Calculated properties

SevenNet-0 (machine-learned potential) predicts that HfV2Rh9 in P-3m1 has a G_H of 69.85 GPa, a Young's modulus (Voigt–Reuss–Hill average) of 191.0 GPa, a highest Gamma-point phonon wavenumber of the calculated cell of 213.0 cm⁻¹, a mixing energy relative to VRh3 and HfRh3 in the Pm-3m structure of 3.807 meV atom⁻¹, a VRH Poisson's ratio of 0.367 and a longitudinal wave velocity of the polycrystalline aggregate of 5.348 km/s. Measurements on RuTe2 (Pa-3) at ambient pressure find a volume of 21.75 Å³/atom (diffraction). PET-OMAD-S (machine-learned potential) gives RuTe2 in Pa-3 (at 3 GPa) a volume of 21 Å^3/atom.